* marshite (CuI), under biaxial strain of -1% in the (111) plane: PET-MAD-S 1.6 (machine-learned potential) average volume per atom 26.8 Å³/atom; vs expt.: unstrained CuI (F-43m): volume 27.74 Å³/atom (diffraction)
* fct CoPt: vdW-DF average volume per atom 14.2 Å³/atom; vs expt.: volume 13.34 Å³/atom (diffraction)
* Ba2O6TiZr [P4mm]: SevenNet-0 (machine-learned potential) average volume per atom 14.5 Å³/atom
* ordered W0.75Mo0.25Si2 [C2/m], under 10 GPa pressure: PET-OMat-S (machine-learned potential) average volume per atom 13.1 Å³/atom
* CdMnTe2 [Cmmm], under biaxial strain of +1% in the (100) plane: DFT-PBE average volume per atom 26.7 Å³/atom
* 8H-CSi [P6_3mc], starting from the P63mc structure: PET-MAD-S 1.6 (machine-learned potential) average volume per atom 10.3 Å³/atom; vs expt.: volume 10.34 Å³/atom (8-layer polytype, diffraction)
* ScGaN2 [P4/mmm]: DFT (LDA) average volume per atom 10.2 Å³/atom
* Mg2Zn3O5 [Imm2], -1% biaxial strain in the (001) plane: MACE-MPA-0 (machine-learned potential) average volume per atom 12.2 Å³/atom
* Se4SnV [P-3m1], under biaxial strain of +1.5% in the (0001) plane: PBE+D3(BJ) average volume per atom 22.7 Å³/atom
* N2RuZr [R-3m]: DFT-PBEsol average volume per atom 10.4 Å³/atom
* YScAl2O6 [P-3m1], -1.2% biaxial strain in the (10-10) plane: CHGNet 0.3.0 (machine-learned potential) average volume per atom 11.2 Å³/atom
* Ni7Pd [P2/m]: MACE-MPA-0 (machine-learned potential) average volume per atom 11.6 Å³/atom
* Mo3Ru6Ni [P3m1], +1.5% uniaxial strain along [1-100]: DFT-PBEsol average volume per atom 13.8 Å³/atom
* ordered Ga0.5Al0.5As [Cm], under biaxial strain of -1.6% in the (100) plane: PET-MAD-S 1.6 (machine-learned potential) average volume per atom 22.3 Å³/atom
* InGaAsP [Pmm2]: PET-OMat-S (machine-learned potential) average volume per atom 25.1 Å³/atom
* tetragonal MgMoO6Sr2: DFT-PBEsol average volume per atom 12.2 Å³/atom; vs expt.: MgMoO6Sr2 (P-1): volume 12.27 Å³/atom (diffraction)